Calculated properties

[r2SCAN meta-GGA] thallium difluorophosphate (TlPO2F2) (No. 80): E_form = -2.29 eV atom⁻¹
[r2SCAN+rVV10] Cs2Br3Cl3 (No. 11): highest value of the Brillouin figure n⁷p²/(ρv) = 1791.1 10⁻⁹ m² s/kg, pressure coefficient of the mean refractive index = 57.94 10⁻³ per GPa, maximum stress-optic constant C = 133.3 per TPa, maximum M2 (longitudinal acoustic mode) = 159.63 10⁻¹⁵ s³/kg
[r2SCAN+rVV10, from the Fermi surface] Sr3Ag4Te (No. 166): mean intraband plasma frequency = 3.70 eV
[r2SCAN meta-GGA] TlNbWO6 (No. 46): E_form = -2.37 eV atom⁻¹
[r2SCAN meta-GGA] TlPd2S3 (R-3m): optical permittivity ε_opt = 12.64, lowest zone-centre optical mode frequency = 38 cm⁻¹, highest Γ-point phonon frequency including LO–TO splitting = 333 cm⁻¹
[r2SCAN meta-GGA] Tc3Fe2RuGe2 (P-4m2): mean atomic volume = 13.4 Å³ per atom
[r2SCAN meta-GGA] cesium auride (CsAu) (No. 194): mean atomic volume = 40.5 Å³ per atom; vs observed: CsAu (Pm-3m): volume 38.60 Å³/atom (293 K, diffraction)
[r2SCAN meta-GGA] Mg2IrH4 (No. 139): calculated bandgap energy = 0.00 eV
[a learned potential, on a structure that the potential relaxed and DFT didn't] Y4PdS4 (I4/m): MLIP-relaxed volume (no DFT relaxation) = 23.15 Å³ per atom, MLIP formation energy (MLIP-relaxed structure, no DFT relaxation) = -1.900 eV atom⁻¹, ML-potential decomposition energy (negative if stable, structure relaxed by the potential and not by DFT) = 234 meV per atom
[r2SCAN+rVV10] Ca2Pb4Se3Br6 (P-3m1): electron density-of-states effective mass = 0.45 m0, m*e along the lightest axis = 0.21 m0, CB to CB+1 separation ΔE at the CBM k-point = 0.81 eV, hole density-of-states effective mass = 0.61 m0, mh* along the lightest direction = 0.33 m0, energy separation between the highest and second-highest valence bands at the VBM k-point = 0.63 eV
[HSE06 hybrid DFT] CsBiTa2O7 (No. 26): calculated bandgap energy = 4.69 eV
[r2SCAN meta-GGA] YZnIn6P8 (No. 216): mass density = 4.40 g/cm³, signed distance to the hull of all other phases (positive above) = 170 meV per atom, crystal binding energy relative to isolated atoms = 3.33 eV atom⁻¹, total density of states (TDOS) at EF = 0.47 per eV per atom
[r2SCAN+D4] LiSc(CN2)2 (No. 166): total magnetic moment per atom = 0.00 μB per atom
[r2SCAN+rVV10] vanadium pentoxide (V2O5) (No. 11), temperature: 300: vdW-corrected r2SCAN phonon thermal conductivity κph in the direction of best heat conduction at 300 K = 6.2 W m-1 K-1, directionally averaged lattice thermal conductivity κl at 300 K for a monoisotopic composition (Peierls–Boltzmann equation, r2SCAN) = 3.16 W m-1 K-1, average frequency-normalised phonon broadening at 300 K from r2SCAN including dispersion interactions = 3.4 %, proportion of κL due to wave-like phonon tunnelling at 300 K (Boltzmann equation, r2SCAN) = 12 %, 4-phonon to total scattering rate ratio for heat-carrying modes (phonon BTE, r2SCAN, 300 K) = 21 %, phonon MFP at 50% of cumulative κL at 300 K from the Boltzmann transport equation with r2SCAN = 4.5 nm
[r2SCAN meta-GGA] CoRh(BO3)2 (R-3): mass density = 5.53 g/cm³, signed distance to the hull of all other phases (positive above) = 20 meV per atom, crystal binding energy relative to isolated atoms = 5.79 eV atom⁻¹
[r2SCAN+rVV10] TaGe (No. 62): E_form = -0.10 eV atom⁻¹
[HSE06+D3] ottemannite tin sesquisulfide: E_form = -0.52 eV atom⁻¹; vs observed: formation enthalpy -263.59 kJ/mol (298 K)
[HSE06 hybrid DFT] Hg3(SO4)S2 (No. 8): calculated bandgap energy = 2.87 eV
[r2SCAN meta-GGA] Ca2MgCd (No. 225): mass density = 3.07 g/cm³, signed distance to the hull of all other phases (positive above) = 25 meV per atom, crystal binding energy relative to isolated atoms = 1.96 eV atom⁻¹, total density of states (TDOS) at EF = 0.70 per eV per atom
[r2SCAN meta-GGA] Ca10V6O25 (No. 174): mass density = 3.13 g/cm³, signed distance to the hull of all other phases (positive above) = -11 meV per atom, crystal binding energy relative to isolated atoms = 6.02 eV atom⁻¹
[r2SCAN meta-GGA] KCu2F5 (No. 65): E_form = -2.15 eV atom⁻¹
[r2SCAN+rVV10] lithium chlorite (LiClO2) (No. 12): low-frequency dielectric constant = 4.3
[r2SCAN meta-GGA] Li3Ag3H2 (No. 166): width of the transparency window above the lowest plasmon = 0.14 eV, bandwidth of hyperbolic dispersion = 0.67 eV, C* = 5, CIELAB lightness = 90, CIELAB red–green component = -4, b* (yellowness/blueness) = 2
[r2SCAN+rVV10] orthorhombic germanium disulfide (No. 43): E_form = -0.39 eV atom⁻¹; vs observed: GeS2 (phase not stated): formation enthalpy -125.4 kJ/mol (298 K)
[r2SCAN+U] RaBaNi2O6 (No. 187), temperature: 300: r2SCAN+U BTE phonon MFP at 50% thermal conductivity accumulation at 300 K = 24.5 nm
[r2SCAN meta-GGA] TaOCl3 (No. 136): low-frequency dielectric constant = 28.3
[Boltzmann equation in PET-MAD, on a structure that the potential relaxed and DFT didn't] CsZnSb (No. 14), temperature: 300: ratio of coherences' conductivity κC to total lattice thermal conductivity at 300 K (Boltzmann equation, machine-learned force field) = 9 %, relative weight of the four-phonon channel in the scattering of phonons that carry heat, from MLIP-based Boltzmann transport at 300 K = 13 %, phonon mean-free-path at a normalised accumulated thermal conductivity of 0.5 at 300 K (Peierls–Boltzmann equation, ML interatomic potential) = 19.9 nm
[vdW-DF-cx] Bi2ClF5 (No. 8): mass density = 6.93 g/cm³, signed distance to the hull of all other phases (positive above) = 63 meV per atom
[BEEF-vdW] YbCu5 (P6/mmm): mean atomic volume = 15.7 Å³ per atom; vs observed: volume 14.85 Å³/atom (diffraction)
[r2SCAN meta-GGA] Al5AsO9 (Cmc21): total magnetic moment per atom = 0.00 μB per atom
[r2SCAN meta-GGA] TiMo2Al (No. 225) (remark: the magnetic order is undecided): maximum atomic magnetic moment μ_max = 0.26 Bohr magnetons, μ_0M_s = 0.18 T, magnitude of the spin polarization at the Fermi level = 12 %, energy gain of the FM state over the most stable alternative spin configuration = 1 meV per magnetic atom
[r2SCAN meta-GGA] NaLi(NO3)2 (R-3): low-frequency dielectric constant = 5.9